How well do first-principles methods describe NpIr2 (Fd-3m)?

Band gap: calculated: r2SCAN 0.00 eV; LDA 0.00 eV; HSE12s 0.00 eV; PBEsol+SOC 0.00 eV; PBEsol 0.00 eV; HSE06 0.00 eV | expt.: 0 eV (a metal, no gap)
Lattice constant a: calculated: PBEsol 7.45 Å | expt.: 7.509 Å (cubic Laves phase (MgCu2 type)); 7.483 Å (diffraction)
Volume: calculated: LDA 16.9 Å³/atom; PBEsol 17.23 Å³/atom; r2SCAN 18.07 Å³/atom; HSE06 18.07 Å³/atom; PET-OMat-S (machine-learned potential) 17.91 Å³/atom | expt.: 17.64 Å³/atom (diffraction)